First-principles data

Bi₄Te₅S [Cm] / HSE06+D3 / formation enthalpy -0.26 eV/atom
alpha-ZnP₂O₆ / r2SCAN+rVV10 / formation enthalpy -2.26 eV/atom; vs measured: ZnP2O6 (phase not stated): formation enthalpy -497.9 kcal/mol (single crystal, 298.15 K)
Ba₂In₂O₅ [Ima2] / r2SCAN+rVV10 / formation enthalpy -2.38 eV/atom
Pd₂BiTe [P6̄m2] / r²SCAN / formation enthalpy -0.35 eV/atom
Rb₂V₃O₈ [P4bm] / r²SCAN / formation enthalpy -2.59 eV/atom
RbCu₅S₃ [Pmma] / r2SCAN+rVV10 / formation enthalpy -0.46 eV/atom
W₂CuAl₅ [P4/mmm] / r2SCAN+rVV10 / formation enthalpy -0.16 eV/atom
LiAuS [Fddd] / r2SCAN+rVV10 / formation enthalpy -0.79 eV/atom
L12 YAl3 [Pm-3m] / r²SCAN / formation enthalpy -0.44 eV/atom; vs measured: YAl3 (P63/mmc): formation enthalpy -185.6 kJ/mol, or -0.4809 eV/atom (Calvet calorimetry)
Sc₄GeTe₄ [C2/m] / r²SCAN / formation enthalpy -1.33 eV/atom
In₃Se₄ [R3̄m] / r2SCAN+rVV10 / formation enthalpy -0.59 eV/atom
Ca₈Sn₁₅SiO₄₀ [Cm] / HSE / formation enthalpy -2.02 eV/atom
MnCo₃Si₄ [R3] / r²SCAN / formation enthalpy -0.41 eV/atom
Ca₇Mn(O₂)₈ [P1] / r2SCAN0 / formation enthalpy -2.00 eV/atom
Nb₄O₅ [Cmmm] / r²SCAN / formation enthalpy -2.39 eV/atom
ThCu₆Si₂ [P4/mmm] / r²SCAN / formation enthalpy -0.29 eV/atom
La₂Ga₆AlB [P3̄m1] / r²SCAN / formation enthalpy -0.23 eV/atom
GdTaRu₂ [Fm3̄m] / r²SCAN / formation enthalpy -0.27 eV/atom
Na₃In₂Sb₃ [Cmcm] / r2SCAN+rVV10 / formation enthalpy -0.39 eV/atom
Ba2Ni3 [P-3m1] / rev-vdW-DF2 / formation enthalpy -0.09 eV/atom
GdNiAl₄ [Cmcm] / r²SCAN / formation enthalpy -0.57 eV/atom
half-Heusler CePtBi / r²SCAN / formation enthalpy -1.12 eV/atom
Rb₃Se₅ [P1] / r2SCAN+rVV10 / formation enthalpy -0.85 eV/atom
NdP₃O₉·3H₂O [P6̄] / r²SCAN / formation enthalpy -2.03 eV/atom